DFT results

Ag3Au3O4 in R-3m | r2SCAN meta-GGA (remark: without LO-TO splitting) | ω_max(Γ): 601 cm-1
Sc3Se2S in Immm, +2% uniaxial strain along [001] | SevenNet-0 (machine-learned potential) (remark: without LO-TO splitting) | ω_max(Γ): 257 cm-1
HfTe2 in P63mc, -1% biaxial strain in the (0001) plane | rVV10 (remark: without LO-TO splitting) | ω_max(Γ): 178 cm-1
HP-clinoenstatite magnesium metasilicate, at 2 GPa | HSE06 hybrid DFT (remark: without LO-TO splitting) | ω_max(Γ): 1087 cm-1 [experiment: MgSiO3 (R-3) at ambient pressure: highest zone-centre phonon 802 cm⁻¹ (powder, 293 K, Raman spectroscopy)]
Cs2TlCl3 in Immm | DFT-LDA (remark: without LO-TO splitting) | ω_max(Γ): 148 cm-1
ZrTaSnS6 in P3m1, at 2 GPa | rVV10 (remark: without LO-TO splitting) | ω_max(Γ): 359 cm-1
hcp iridium, +3.6% biaxial strain in the (11-20) plane, other dimensions held | DFT (PBEsol) (remark: without LO-TO splitting) | ω_max(Γ): 154 cm-1
Y2InP in R-3m | DFT (PBEsol) (remark: without LO-TO splitting) | ω_max(Γ): 294 cm-1
LiMgLaPd2 in I-4m2 | vdW-DF-cx (remark: without LO-TO splitting) | ω_max(Γ): 405 cm-1
BaIn2Ga2 in I4/mmm | r2SCAN meta-GGA (remark: without LO-TO splitting) | ω_max(Γ): 208 cm-1
Co4Ti3Mn in Im-3m | PET-OMat-S (machine-learned potential) (remark: without LO-TO splitting) | ω_max(Γ): 294 cm-1
Pb4GeSn3 in Cmm2, +3.6% uniaxial strain along [001] | r2SCAN meta-GGA (remark: without LO-TO splitting) | ω_max(Γ): 187 cm-1